First-principles data

[r²SCAN+D3(BJ)] TaTi2Se4Te2 (space group P3m1), on the lattice of TaMo2Se4Te2: density of states within about 0.2 eV of the Fermi energy = 0.706 states/eV per atom
[r2SCAN meta-GGA] BaZnSb₂ (space group P4/nmm), +2.4% biaxial strain in (001), no Poisson relaxation: strain-induced change in total energy = 11.41 meV atom⁻¹, average in-plane stress (tensile positive) = 2.377 GPa
[HSE06 hybrid DFT] CoPtAl2 (space group P21): net magnetic moment μ = 0.29 μB per atom
[GGA-PBEsol] ordered PbSe₀.₈Te₀.₂ (space group P-6m2): CBM effective mass = 0.21 m₀
[HSE06 hybrid DFT] TiCo (space group Pm-3m): net magnetic moment μ = 0.46 μB per atom
[GGA-PBEsol] Li4CdN2 (space group C2/m) (remark: doubtful: it relaxed to a cell whose proportions differ from the given one's by over 8%): RI at 193 nm = 1.517, k at 193 nm = 1.237, n∞ (orientational average) = 2.617
[GGA-PBEsol] AgAuAl2O4 (space group P-6m2): V/N = 11.0 Å³ per atom
[SevenNet-0 (machine-learned potential)] MnFe₅CoGe (space group Pm): V/N = 11.7 Å³ per atom
[r2SCAN meta-GGA] Ag₃PSe₄ (space group Pmn2₁), (001) biaxial strain, ε = -3%: unit-cell parameter a = 7.714 Å, lattice parameter b = 7.116 Å, c = 6.893 Å, ρ_calc = 5.884 g/cm3, mean NN distance = 2.358 Å, shortest Se–neighbor distance in the first coordination shell = 2.220 Å
[GGA-PBEsol] InBi₂S₄ (space group Pbam): unit-cell parameter a = 7.182 Å, lattice parameter b = 11.92 Å, c = 3.850 Å, ρ_calc = 6.658 g/cm3, mean NN distance = 2.673 Å
[rev-vdW-DF2] NbSn₂S₆ (space group C2/m), +3% axial strain in the [001] direction: calculated band gap Eg = 0.00 eV
[GGA-PBEsol] TaNbPt3 (space group P4mm): density of states within about 0.2 eV of the Fermi energy = 0.562 states/eV per atom
[r2SCAN meta-GGA] SnGa₄S₇ (space group Pc), (001) biaxial strain, ε = -2%: V/N = 22.7 Å³ per atom; vs lab value: unstrained SnGa4S7 (Pc): volume = 22.91 Å³/atom (293 K, diffraction)
[MACE-MPA-0 (machine-learned potential)] Au₄InSb₃ (space group Cmmm), (010) biaxial strain, ε = +0.75%: strain-induced change in total energy = 1.101 meV atom⁻¹, average in-plane stress (tensile positive) = 0.961 GPa
[DFT-LDA] Mn₂Pd₃Ag₄Au₂ (space group C2/m), treated as non-magnetic: density of states within about 0.4 eV of the Fermi energy = 1.536 states/eV per atom
[SOGGA] enstatite (MgSiO₃), applied [010]–[001] shear of +4.5%: calculated band gap Eg = 4.67 eV; vs lab value: unstrained MgSiO3 (enstatite, Pbca): band gap = 8.8 eV (300 K, normal-incidence specular reflectance)
[HSE06 hybrid DFT] InGa₂AlSb₄ (space group Ama2) (remark: doubtful: it includes the strain energy of another functional's geometry): energy relative to the ordered I-4 structure = 8.533 meV atom⁻¹
[GGA-PBEsol] Ti2Nb3Ru5 (space group P4/mmm): formation enthalpy = -0.41 eV atom⁻¹
[r2SCAN meta-GGA] Mn₄Ni₅ (space group I4/mmm), (001) biaxial strain, ε = -1.5% (remark: not the ground state; doubtful): strain-induced change in total energy = 3.539 meV atom⁻¹, average in-plane stress (tensile positive) = -3.253 GPa
[r2SCAN meta-GGA] AuSi4 (space group Ccce) (remark: doubtful: the k-mesh, or the interpolation on it, may be too coarse): density of states within about 0.2 eV of the Fermi energy = 0.376 states/eV per atom
[HSE06 hybrid DFT] Ti5Ir3 (space group Im-3m): formation enthalpy = -0.84 eV atom⁻¹
[GGA-PBEsol] Ag2InAsS4 (space group Aem2) (remark: doubtful): hole effective mass (harmonic mean over directions) = 1.095 m₀
[r²SCAN+D3(BJ)] C₁₈H₁₀Cl₂N₂O₄ (space group P2₁/c), pressure: 4 GPa: lowest ω_opt(Γ) (< 0 if imaginary) = 55.14 1/cm
[HSE06 hybrid DFT] Sr2Y2O5 (space group P4/mmm), on the lattice of Sr2Sc2O5: calculated min. direct gap = 4.276 eV, median photon energy hν for optical transitions = 10.33 eV
[r²SCAN+rVV10] Mg2Ge5ZnO8 (space group P4mm): V/N = 13.6 Å³ per atom
[GGA-PBEsol] Ru2NiSn (space group P4/mmm) (remark: without LO-TO splitting): highest optical phonon frequency at Γ = 273 1/cm
[HSE06 hybrid DFT] ordered W₀.₇₅Mo₀.₂₅S₂ (space group Imm2): calculated min. direct gap = 2.080 eV; vs lab value: W0.75Mo0.25S2 (alloy, P63/mmc): band gap = 2.27 eV (1 layer, 300 K, scanning tunnelling spectroscopy)
[GGA-PBEsol] LuCrRh₆ (space group P4/mmm): V/N = 14.2 Å³ per atom
[PET-MAD-S 1.6 (machine-learned potential)] NbRu₄Al₃ (space group I4₁/amd): isotropic shear modulus μ (Hill approximation) = 114.8 GPa, VRH-averaged elastic modulus E = 290.0 GPa, largest normal-mode wavenumber at the simulation cell's Brillouin-zone center = 360.3 1/cm, energy relative to the ordered P4/mmm structure = -1.625 meV atom⁻¹, ν_VRH = 0.263, polycrystalline longitudinal sound velocity = 6.438 km/s
[GGA-PBEsol] Ta₃Cr₅ (space group Cmmm): V/N = 13.6 Å³ per atom
[r²SCAN+SOC] LuGa3C3 (space group Cc): calculated band gap Eg = 0.55 eV
[PET-OMAD-S (machine-learned potential)] IrSn (space group Cmcm): relative energy vs. the Cmcm polymorph = 0.00 meV atom⁻¹